compound & space group & case & functional & remark & cell volume per atom [Å3/atom] & lab value \\
\hline
tetragonal Pt$_4$Ti$_3$ & #139 & - & GAM & - & 16.1 & - \\
RbScSbH & P3m1 & - & PET-OMat-S (machine-learned potential) & - & 32.3 & - \\
cubic InSr$_3$O & #221 & - & HSEsol & - & 27.5 & - \\
cubic InCu$_3$ & #221 & - & HSE & - & 14.3 & - \\
triclinic Zn$_2$HgCdSe$_3$Te & #1 & - & GGA-PBEsol & - & 26.5 & - \\
tetragonal SiS$_2$ & #122 & - & r2SCAN+D3(BJ) & - & 21.5 & volume 21.34 Å³/atom (diffraction) \\
hexagonal ordered Si$_{0.5}$Ge$_{0.5}$ & #186 & +1% biaxial strain in the (10-10) plane & r²SCAN & - & 21.6 & - \\
cubic InAgZr & #216 & - & SG4 & - & 22.0 & - \\
B8P3As4Sb & Pm & - & HSE & - & 13.3 & - \\
orthorhombic GaMgAsO & #29 & - & r²SCAN & - & 16.8 & - \\
Zr2TiVN4 & P3m1 & - & GGA-PBEsol & - & 10.3 & - \\
hexagonal TiSi$_2$C$_3$ & #186 & +3% uniaxial strain along [0001] & GGA-PBEsol & - & 11.4 & - \\
CoO & Cmc21 & - & r²SCAN & doubtful: it relaxed to a cell whose proportions differ from the given one's by over 8% & 11.5 & CoO (Fm-3m): volume 9.68 Å³/atom (diffraction) \\
LaAg2SnGe & I4mm & - & AM05 & - & 21.9 & - \\
GaTa$_2$C MAX phase & - & +1.2% uniaxial strain along [1-100] & MACE-MPA-0 (machine-learned potential) & - & 14.5 & - \\
NaLiNb2S4 & P-3m1 & - & optB88-vdW & - & 17.1 & - \\
tetragonal GaBiSc$_2$O & #123 & - & GGA-PBEsol & - & 19.0 & - \\
CVMo & P2/m & - & r²SCAN & - & 11.6 & - \\
orthorhombic RhY$_2$Ge & #38 & - & r2SCAN+rVV10 & - & 22.0 & - \\
trigonal Ta$_2$Si & #164 & - & GGA-PBEsol & - & 17.2 & - \\
orthorhombic SnSr & #63 & - & SG4 & - & 33.8 & volume 33.92 Å³/atom (diffraction) \\
tetragonal PdRb$_2$Br$_4$ & #139 & - & GGA-PBEsol & - & 36.5 & - \\
monoclinic Ga$_3$InAs$_2$SbP & #6 & - & HISS & - & 24.6 & - \\
Ru2PtNi & Cmmm & +2.4% biaxial strain in the (100) plane & HSE03 & - & 13.5 & - \\